When rhombohedral Ti2AgAl3 (space group R-3m) is calculated with rMS-RPBEl, the DOS within ~0.4 eV of EF is 0.572 states/eV per atom, the near-EF spin polarization is -32.21 % and the largest local magnetic moment (spin contribution) is 0.713 μB. We ran r²SCAN on orthorhombic Li2TlAsSe2S2 (space group Fmm2) and found that its direction-averaged hole mass mh (harmonic mean) is 0.502 mₑ, its Voigt–Reuss–Hill shear modulus is 13.11 GPa, its Young's modulus (Voigt–Reuss–Hill average) is 33.93 GPa, its maximum phonon frequency at Γ (simulation cell) is 400.8 cm⁻¹, its enthalpy of mixing ΔH_mix from the I-42m end members Li2TlAsS4 and Li2TlAsSe4 is 3.199 meV per atom and its polycrystalline Poisson's ratio ν (Hill average) is 0.294. We ran GGA-PBEsol on the (101) surface of Sr4SnP (space group P4/mmm) (13.1 Å film) and found that its surface energy per unit area is 0.4 J m-2. We ran r²SCAN+D3(BJ) on triclinic ordered ReS0.5SeTe0.5 (space group P-1) and found that its direction-averaged hole mass mh (harmonic mean) is 0.902 mₑ. When PoSe3 (space group Im-3m) is calculated with r²SCAN, the E_form is 0.2 eV per atom. We ran r²SCAN on a (11-20)-oriented surface of trigonal ScAgTe2 (space group P-3m1) (10.4 Å thick film) and found that its ionisation energy is 5.3 eV. We ran HSE on a (001)-oriented surface of monoclinic CeRuSn (space group C2/m) (14.4 Å thick film) (remark: doubtful: it includes the strain energy of another functional's geometry) and found that its surface energy per unit area is 1.2 J m-2. We ran r²SCAN+D4 on Sr2CdTeO6 (space group C2/m) and found that its effective mass of electrons is 0.38 mₑ. When orthorhombic Zn2InSiAs4 (space group Fmm2) is calculated with HSE, the calculated energy band gap is 0.0 eV. When a thin film exposing the (110) face of Sn (thickness ≈ 8 Å) is calculated with GGA-PBEsol, the lattice parameter along the a axis is 5.993 Å, the cell length b is 8.476 Å, the average distance from each atom to its closest neighbor is 3.026 Å and the thickness d from the bottommost to the topmost atom is 7.471 Å. Experimentally, ScNbO4 (P2/c) has an optical gap of 4.8 eV (from a fit with excitons, not a Tauc plot, at room temperature, by diffuse reflectance, on a powder). When a (010)-oriented surface of monoclinic wolframite ScNbO4 (11.3 Å thick film) is calculated with HSE, the calculated minimum direct band gap is 5.407 eV. We ran r²SCAN+D3(BJ) on a neutral Se antisite on the Te site (Se(Te)) (site 1 of 2) in monoclinic Pt3SSe3Te2 (space group Cm) (27-site supercell) and found that its mean radial displacement of the defect's first coordination shell (positive outward) is -0.007 Å and its maximum displacement of a host atom from its unrelaxed position is 0.056 Å. We ran r²SCAN on cubic TaCo2 (space group Fd-3m) (remark: doubtful: it includes the strain energy of another functional's geometry) and found that its E_form is -0.1 eV per atom. We ran HISS on In substituting for Sn (site 2 of 6) in Sn3Ge4 (space group P1) (1 in 12) and found that its DOS within ~0.4 eV of EF is 0.099 states/eV per atom. When In4AlP4As (space group I-4m2) is calculated with GGA-PBEsol, the effective mass of electrons is 0.07 mₑ. We ran r²SCAN on Ba at the Rb position (Ba(Rb)) in tetragonal ordered Rb0.5Na0.5MgP (space group P4mm) (1 out of 8) (remark: doubtful) and found that its total magnetization of the cell is 0.500 μB and its largest local magnetic moment (spin contribution) is 0.056 μB. We ran HSE on a neutral In vacancy (V(In)) (site 2 of 8) in monoclinic ordered InP0.625Sb0.375 (space group Cm) (vs. pure elements, 32 atoms/cell) (remark: doubtful: it includes the strain energy of another functional's geometry) and found that its formation energy E_f is 2.6 eV. When a neutral Sn vacancy (Vac(Sn)) in cubic ordered V3Sn0.5Ge0.5 (space group Pm-3) (vs. pure elements, 32 atoms/cell) is calculated with GGA-PBEsol, the formation energy E_f is 3.9 eV. We ran r²SCAN on Pd at the Au position (Pd(Au)) (site 2 of 3) in tetragonal V2Au3 (space group P4/nmm) (1 out of 24) (remark: not the ground state; doubtful: the cells may be in different spin or electronic states, so their differences needn't come from the stated change) and found that its DOS within ~0.4 eV of EF is 0.678 states/eV per atom, its near-EF spin polarization is 38.24 %, its total magnetization of the cell is 23.36 μB and its largest local magnetic moment (spin contribution) is 2.130 μB. We ran HSE on a (110)-oriented surface of cubic Cs2AgIrCl6 (space group Fm-3m) (7.1 Å thick film) and found that its ionisation energy is 6.4 eV. When the (010) surface of GaTaO4 (space group Pbcn) (11.6 Å film) is calculated with HISS, the ionisation energy is 8.9 eV. We ran GGA-PBEsol on a (110)-oriented surface of cubic MgRuCoGe (space group F-43m) (6.3 Å thick film) and found that its vacuum work function is 4.3 eV. We ran r²SCAN on a neutral Pd antisite on the In site (Pd(In)) in trigonal La3Pd2CuIn3 (space group P31m) (27-site supercell) and found that its mean radial displacement of the defect's first coordination shell (positive outward) is -0.028 Å and its maximum displacement of a host atom from its unrelaxed position is 0.107 Å. We ran r²SCAN+D3(BJ)-ATM on the (110) surface of CaAg2In (space group Fm-3m) (9.8 Å film) (remark: doubtful) and found that its vacuum work function is 3.2 eV. When the (100) surface of Hg2ZnTe3 (space group I-4m2) (9.0 Å film) is calculated with PET-MAD-S 1.6 (machine-learned potential), the surface energy per unit area is 0.2 J m-2. We ran r²SCAN on a neutral B interstitial in WB4 (space group P63/mmc) (40-atom cell, W-rich) and found that its formation energy E_f is 4.2 eV. When Zr2NbSi2 (space group P4/mbm) is calculated with r²SCAN, the DOS within ~0.4 eV of EF is 0.454 states/eV per atom, the Voigt–Reuss–Hill shear modulus is 111.2 GPa, the Young's modulus (Voigt–Reuss–Hill average) is 270.5 GPa, the single-crystal elastic constant C11 is 319.3 GPa, the single-crystal elastic constant C12 is 85.76 GPa and the single-crystal elastic constant C13 is 96.91 GPa. When the (10-10) surface of AgF (space group P63/mmc) (7.9 Å film) is calculated with PET-MAD-S 1.6 (machine-learned potential), the surface energy per unit area is 0.4 J m-2. When monoclinic In2GaS4 (space group P21/m) is calculated with BEEF-vdW, the calculated energy band gap is 0.0 eV. When a (100)-oriented surface of CuAl2-type AgIn2 (10.2 Å thick film) is calculated with SevenNet-0 (machine-learned potential), the surface energy per unit area is 0.4 J m-2. When a (010)-oriented surface of monoclinic ordered Sc0.25In0.25Al0.5N (space group C2/m) (7.6 Å thick film) is calculated with r²SCAN+rVV10, the surface energy per unit area is 2.8 J m-2. When a neutral Na vacancy in NaSr3TaO6 (space group R-3c) (44-atom cell, from the pure elements) is calculated with r²SCAN+D3(BJ)-ATM, the formation energy E_f is 3.9 eV.